Simulation summary

- gamma-LiFeO2, ion: O, by: vacancy, directions: 1: r2SCAN+U (on a learned potential's structures, which DFT didn't relax again where its forces were small, with any size correction from that potential's own relaxations) (remark: here with no correction for the supercell's size) V_O hopping barrier E_mig for the easiest percolating pathway 0.96 eV
- InAl3N4 (I-42m), interstitial H: r²SCAN (remark: may include the filling of a band) binding energy for single-H insertion -2.67 eV
- FeNi8Ga3 (#123): r²SCAN maximum on-site magnetic moment 2.84 Bohr magnetons, Js 0.44 T, absolute spin polarisation at the Fermi level 59 %, ferromagnetic stabilization energy relative to the lowest competing magnetic order 34 meV per magnetic atom
- Sr3HfO5 (#127): r2SCAN+rVV10 net spin moment 0.00 μB per atom
- Sr5Bi3O (I4/mcm): r2SCAN+rVV10 atomic volume 33.1 Å³ per atom
- Pt2TlSi (Pmmn), (001) surface: GGA-PBEsol E_surf 0.61 J/m^2
- Sb2SiSe4 (100) (#84): r2SCAN+rVV10 IP 5.02 eV
- 2H-NbSe2 (P63/mmc): r2SCAN+rVV10 atomic volume 22.4 Å³ per atom [experiment: volume = 21.44 Å³/atom (diffraction)]
- Co2Pt3Ga (#71): r²SCAN atomic volume 13.8 Å³ per atom
- delta-WN (0001): r²SCAN molecular H2O adsorption energy (DFT, r2SCAN) -0.57 eV
- Sc18Hf4Zn41 (#1): r²SCAN enthalpy of formation -0.36 eV atom⁻¹
- Ba4Al6O12(O2) (Cmc21): DD-r2SCANH with spin-orbit coupling calculated energy gap 6.49 eV